DFT results

At the PBEsol+DMFT level, the (110) Co3Rh surface (P4/mmm) (film thickness 3.6 Å) shows a calculated band gap of 0.00 eV. According to BEEF-vdW, Ga3CoHf3 (C2/m) has a calculated band gap of 0.00 eV. According to DFT-PBEsol, the (100) SnZn2SiAs4 surface (I-42m) (film thickness 14.2 Å) has a calculated band gap of 0.24 eV. At the hybrid DFT (HSE06) level, the (11-20) ZnAuLa2Si2 surface (P-6m2) (film thickness 10.6 Å) shows a calculated band gap of 0.00 eV. According to hybrid DFT (HSE06), a (100) thin film of AlGaZn2Ca (approximately 10 Å in thickness, {100}-oriented in the parent tetragonal frame, indium in place of the outermost aluminum) has a calculated band gap of 0.00 eV. At the hybrid DFT (HSE06) level, PdK2S2 (Immm) shows a calculated band gap of 2.25 eV. At the HSE12s level, Ag5Pd4 (I4/mmm) shows a calculated band gap of 0.00 eV. According to DFT (r2SCAN), a (001) thin film of Co3Ru2 (~13 Å thick ({110} of the parent cubic lattice), outermost Ru replaced by Pd) has a calculated band gap of 0.00 eV. According to r2SCAN+SOC, a free-standing 2D crystal of MoTaS2Se2 (P2/m) (2-layer slab) has a calculated band gap of 0.00 eV. At the DFT (r2SCAN) level, the (111) OsBa2H6 surface (Fm-3m) (film thickness 4.6 Å) shows a calculated band gap of 1.88 eV. According to hybrid DFT (HSE06), Zn3LaSi (Fmm2) has a calculated band gap of 0.00 eV. At the SCAN+rVV10 level, PdSeICl (P-1) shows a calculated band gap of 0.78 eV. According to HSE06+D3, YHBrI (P-3m1) has a calculated band gap of 4.09 eV. At the hybrid DFT (HSE06) level, PdPt3Ni6 (Pm) shows a calculated band gap of 0.00 eV. According to hybrid DFT (HSE06), the (110) surface of NbW2Mo (F-43m) (6.7 Å film) has a calculated band gap of 0.00 eV. According to hybrid DFT (HSE06), AgBC4P2N2 (Cmm2) has a calculated band gap of 4.44 eV. At the HISS+SOC level, Sb2AsS2 (C2/m) shows a calculated band gap of 0.78 eV. According to DFT (r2SCAN), the (11-20) ZnBeMgTe3 surface (P3m1) (film thickness 4.2 Å) has a calculated band gap of 2.59 eV. According to DFT-PBEsol, the (100) ULi3O4 surface (I4/mmm) (film thickness 6.7 Å) (remark: doubtful) has a calculated band gap of 0.00 eV. At the DFT-PBEsol level, the (010) surface of HfAs (Cmcm) (9.7 Å film) shows a calculated band gap of 0.00 eV. According to hybrid DFT (HSE06), the (11-20) GaZr4PN2 surface (P-6m2) (film thickness 8.3 Å) has a calculated band gap of 0.00 eV. According to hybrid DFT (HSE06), ScLaO3 (R-3c) has a calculated band gap of 5.85 eV. Experiment gives ScLaO3 (Pnma) a band gap of 6.0 eV (onset of optical conductivity). According to DFT (r2SCAN), In4SiGeO2 (C2) has a calculated band gap of 0.00 eV. At the HSEsol level, In4Sn4Bi3Sb (P-43m) shows a calculated band gap of 0.00 eV.